lithium iron cobalt phosphide Li2FeCoP2 (P-4m2) by PET-OMat-S (machine-learned potential) (remark: without LO-TO splitting) → top zone-centre optical mode 403 1/cm
RhCu2Al3 intermetallic (Fmm2), pressure: 5 GPa by PBEsol → atomic volume 13 Å³/atom
InAl2P2As (Imm2) by GFN1-xTB (tight binding) → bulk elastic modulus 68 GPa
lutetium ruthenium silicide LuRu3Si2 (P6/mmm) by SCAN (remark: doubtful: it includes the strain energy of another functional's geometry) → E_f -0.7 eV atom⁻¹
LuIn3 intermetallic (Pm-3m) by PBEsol → Hill-averaged Poisson ratio 0.303, longitudinal wave speed c_L in a polycrystal 3.303 km/s, shear sound speed (polycrystalline) 1.754 km/s, Debye temperature (elastic) 204.8 K; vs experimental value: Debye temperature 151 K (AuCu3 type, single crystal, Bloch-Grüneisen fit to resistivity)
barium strontium zirconium oxide BaSrZr2O6 (Amm2), -0.5% uniaxial strain parallel to [001] by rigid-ion Morse (force field) (remark: doubtful) → energy relative to the unstrained structure 0.260 meV/atom, uniaxial normal stress (compression negative) -1.148 GPa
In3Al (P4/mmm) by WC → lowest zone-center optical phonon frequency (negative if imaginary) 31.87 1/cm
iron vanadium oxide Fe3V2O8 (Cmce) by PBE+U → lattice constant a 6.215 angstrom, cell length b 11.96 angstrom, c-axis length 8.427 angstrom
Cd3S2Te (P3m1), (0001) biaxial strain, ε = -2% by CHGNet 0.3.0 (machine-learned potential) → energy relative to the unstrained structure 3.547 meV/atom, mean in-plane stress σ_∥ (positive = tensile) -0.873 GPa
hexagonal ZnTe (P63mc), -1% uniaxial strain parallel to [0001] by PET-OMat-S+D3(BJ) (machine-learned potential) → energy relative to the unstrained structure 0.800 meV/atom, uniaxial normal stress (compression negative) -0.919 GPa
indium gallium aluminum oxide InGa2AlO6 (R3) by PBEsol → E_f -2.1 eV atom⁻¹
3C-SiC (F-43m), -3% uniaxial strain along [110] by PBE → atomic volume 10 Å³/atom; vs experimental value: unstrained SiC (F-43m): volume 10.35 Å³/atom (diffraction)
lanthanum niobium oxide LaNbO4 (P-4m2), lattice fixed to that of YNbO4 by LDA → hole effective mass (harmonic mean over directions) 1.248 m0
H4ScNF4 (I4/mcm) by PET-MAD-S 1.6+D3(BJ) (machine-learned potential) (remark: without LO-TO splitting) → top zone-centre optical mode 3444 1/cm
ordered AlP0.5As0.5 (P3m1), -2.4% strain along the [0001] axis, no transverse cell relaxation by GW (G0W0 from PBE) → calculated band gap 2.4 eV
Nb3CO2 (P-3m1) by MACE-MPA-0 (machine-learned potential) → bulk elastic modulus 239 GPa